Computed values

lanthanum platinum arsenide (LaPtAs) (P-6m2) by PET-OMat-S (machine-learned potential) (remark: without LO-TO splitting) → maximum zone-center phonon frequency (no LO-TO splitting) 187 cm^-1
Ni3Ag3Sn2 (Pmm2) by MN15-L → electronic density of states near the Fermi level (within about 0.4 eV) 0.562 states/eV per atom
iron silicide (Fe<sub>11</sub>Si<sub>5</sub>) (Pm-3m), point defect Bi<sub>Si</sub> (site 3 of 3), 10% Bi-doped by PBEsol+DMFT → largest persistent d-electron local moment in the paramagnet 2.375 μB, largest instantaneous d-shell magnetic moment 2.621 μB
monoclinic AgCuCs₄As₂ (C2/m, no. 12) by DFT-PBEsol → average electron effective mass 0.39 m_0
Ti-Fe-Al compound TiFe<sub>2</sub>Al<sub>5</sub> (I4/mmm) by DFT-HSE06 → electronic density of states near the Fermi level (within about 0.2 eV) 0.294 states/eV per atom, spin polarization ratio near the Fermi energy -9.87 %, largest atomic spin magnetic moment 2.850 μB
silver aluminum sulfide (AgAlS<sub>2</sub>) (P3m1) by r²SCAN+rVV10 → computed widest band gap in the vicinity of the Fermi level 2.319 eV, computed HOMO-LUMO gap 2.319 eV; vs experiment: AgAlS2 (I-42d): band gap 3.13 eV (single crystal, room-temperature gap)
Ag-In compound Ag<sub>7</sub>In<sub>3</sub> (C2/m), (100) face, thickness t = 14.6 Å by DFT-r2SCAN → vacuum work function 4.2 eV
Ti-Ag compound TiAg, (101) thin film, thickness ~14 Å, Cu replacing the outermost Ag atoms by HSEsol → vacuum work function 4.2 eV
indium aluminum nitride (In<sub>3</sub>Al<sub>4</sub>N<sub>7</sub>) (Imm2), point defect Va<sub>N</sub><sup>×</sup> (next to 3 Al and 1 In), calculated in a cell of 28 atoms by DFT-PBEsol → computed widest band gap in the vicinity of the Fermi level 0.923 eV, computed HOMO-LUMO gap 0.000 eV
niobium chromium ruthenium nitride (Nb<sub>2</sub>CrRuN<sub>2</sub>) (P4mm), (110) face, thickness t = 8.5 Å by WC → electronic density of states near the Fermi level (within about 0.2 eV) 0.754 states/eV per atom
Ca-Ni compound Ca<sub>2</sub>Ni (Pnma) by DFT-PBEsol → mean atomic volume 28 A^3/atom
SrNiSiN (P4/nmm), point defect As<sub>N</sub>, 1 in every 8 substituted by DFT-PBEsol → substitution energy E<sub>sub</sub> 2.3 eV
WPt2Ge3 (Pmc21), neutral Pt-on-Ge antisite (next to 2 Pt and 4 W), 24-atom cell, from the pure elements by DFT-HSE06 (remark: doubtful: it includes the strain energy of another functional's geometry) → defect formation enthalpy ΔH<sub>f</sub> 1.7 eV
IrGe4 (C2/c), neutral Ir vacancy, 30-atom cell by mTASK (remark: doubtful: the cells may differ in a second way, such as a distortion that only some of them made, so their differences needn't come from the stated change) → electronic density of states near the Fermi level (within about 0.4 eV) 0.249 states/eV per atom
SiSn(001) slab (P4<sub>3</sub>22), 8.9 Å film with H-terminated surfaces by MS-B86bl → electron affinity 3.5 eV
NbRhPtCu (I-4m2), (100) surface, 5.9 Å film by r²SCAN+D3(BJ)+SOC → vacuum work function 4.7 eV